Crystal & Symmetry & Case & Theory & Remark & Result & observed \\
\hline
LaCo2 & Fd-3m & spins ferromagnetic & OFR2 & doubtful: it includes the strain energy of another functional's geometry & formation energy -0.03 eV per atom & - \\
KAgGe2H6 & Pm & - & r2SCAN & - & v_t (polycrystal) 1.189 km/s; θ_D^el 152.2 K & - \\
lead metastannate & I4/mcm & +1.5% biaxial strain in the (001) plane & DD-PBE0 & - & computed direct band gap 3.251 eV & unstrained PbSnO3 (Fd-3m): band gap = 2.8 eV (powder, UV-vis diffuse reflectance) \\
Cu5CoPd3Pt & Pmm2 & - & r2SCAN & - & density of states within about 0.2 eV of the Fermi energy 0.549 states/eV per atom; spin polarisation of the electronic states near the Fermi level -20.61 %; largest on-site spin moment 2.109 μ_B & - \\